[a hydrogen-like model (on r²SCAN's band mass)] MgHfWN4 [P4122], Ga on Mg's site (remark: a hydrogen-like estimate): EC − ED for Ga (HSE06) = 0.01 eV, HSE06 energy separation between the deepest defect level and the nearest band edge = 0.01 eV
[r²SCAN+U+rVV10] TlCu₂VO₅ [P4mm, No. 99]: largest atomic magnetic moment = 0.61 Bohr magnetons, μ0M = 0.00 T, E(lowest non-FM order) − E(FM) = -161 meV per magnetic atom
[DFT-r2SCAN] GaAl₂N₃ [Imm2, No. 44]: theoretical energy gap = 3.82 eV; vs observed: GaAl2N3 (alloy, P63mc): band gap = 4.87 eV (film, optical transmittance and reflectance)
[DFT-r2SCAN] VW4C5 [P63/mmc]: volume = 10.1 A^3/atom
[r²SCAN+rVV10] Ta₂VSe₂S₄ [Cm, No. 8]: total magnetic moment per atom = 0.00 Bohr magnetons per atom
[DFT-r2SCAN] ZrP₂ [Pnma, No. 62]: total magnetic moment per atom = 0.00 Bohr magnetons per atom
[DFT-r2SCAN] Nb₆CuTe [Pm-3, No. 200]: theoretical density = 8.87 g/cm³, energy relative to competing phases = 86 meV/atom, E_coh = 5.64 eV/atom, density of states at the Fermi level = 1.19 per eV per atom
[r²SCAN+rVV10] Si₂O₃S [C2/m, No. 12]: theoretical density = 1.47 g/cm³, energy relative to competing phases = 132 meV/atom, E_coh = 5.89 eV/atom
[r²SCAN+rVV10] Tl4TiS4 [P-43m]: rigidity modulus = 6 GPa, Young's modulus of elasticity = 16 GPa
[DFT-r2SCAN] HfGaGe [Cmcm], (131) surface (remark: on (131), next to Ga, Ge and Hf): r2SCAN dissociative adsorption energy of H₂ (adjacent fragments) = -0.43 eV
[r²SCAN+U+rVV10] Cs₂W₂O₇ [P2₁/c, No. 14]: rigidity modulus = 31 GPa, Young's modulus of elasticity = 80 GPa
[DFT-r2SCAN] Rb32HfTi7O32 [P1], (010) surface: surface energy σ = 0.47 J m⁻²